Calculated properties

According to r2SCAN meta-GGA, the strontium hafnium oxide SrHfO3 [#148] (-1% equibiaxial strain in (0001)) has an a-axis lattice constant of 5.591 Å, a cell length c of 16.21 Å, a density of 7.130 g/cm^3, a mean nearest-neighbour (NN) spacing of 2.122 Å, a shortest O–neighbor distance in the first coordination shell of 2.043 Å and a longest center-to-vertex distance in the O coordination polyhedron of 2.147 Å. In experiments on unstrained SrHfO3 (orthorhombic perovskite, Pnma), the density is 7.6 g/cm³. At the r2SCAN meta-GGA level, ordered Ga0.75Al0.25As [#25] shows an a-axis lattice constant of 4.011 Å, a lattice constant b of 8.025 Å, a cell length c of 5.663 Å, a density of 4.881 g/cm^3 and a mean nearest-neighbour (NN) spacing of 2.453 Å. At the r2SCAN+D3(BJ) level, ordered As2Se1.5Te1.5 [#8] (-1% equibiaxial strain in (100)) shows an a-axis lattice constant of 19.83 Å, a lattice constant b of 3.865 Å, a cell length c of 6.704 Å, a density of 5.984 g/cm^3, a mean nearest-neighbour (NN) spacing of 2.684 Å and a shortest Se–neighbor distance in the first coordination shell of 2.513 Å. At the DFT (PBEsol) level, Bi2O2Se [I4/mmm] (+1.5% uniaxial strain along [001]) shows an a-axis lattice constant of 3.863 Å, a cell length c of 12.33 Å, a density of 9.546 g/cm^3, a mean nearest-neighbour (NN) spacing of 2.508 Å, a shortest Se–neighbor distance in the first coordination shell of 3.273 Å and a longest center-to-vertex distance in the Se coordination polyhedron of 3.863 Å. Measurements on unstrained Bi2O2Se (body-centred tetragonal layered, I4/mmm) find a = 3.89 Å (X-ray diffraction). According to HSE06 hybrid DFT, TaNiGa [F-43m] has an a-axis lattice constant of 5.696 Å, a density of 11.12 g/cm^3, a mean nearest-neighbour (NN) spacing of 2.466 Å and a mean bond length at the Ta site for 4-fold coordination of 2.466 Å. According to HSE06 hybrid DFT, PbCl2 [P21/m] (+0.5% biaxial strain in the (100) plane) has an a-axis lattice constant of 5.547 Å, a lattice constant b of 4.585 Å, a cell length c of 7.609 Å, a density of 5.042 g/cm^3, a mean nearest-neighbour (NN) spacing of 2.891 Å and a shortest Pb–neighbor distance in the first coordination shell of 2.882 Å. When unstrained PbCl2 (Pnma) is measured, the density is 5.85 g/cm³ (specific gravity). According to r2SCAN meta-GGA, SnMnCu2SSe3 [#8] has an a-axis lattice constant of 8.044 Å, a lattice constant b of 8.055 Å, a cell length c of 6.907 Å, a density of 5.189 g/cm^3, a mean nearest-neighbour (NN) spacing of 2.373 Å and a lattice parameter β (conventional cell) of 125.4 deg. According to HSE06 hybrid DFT, the silver thallium aluminum fluoride AgTl2AlF6 [#225] has an a-axis lattice constant of 8.592 Å, a density of 6.887 g/cm^3 and a mean nearest-neighbour (NN) spacing of 2.134 Å.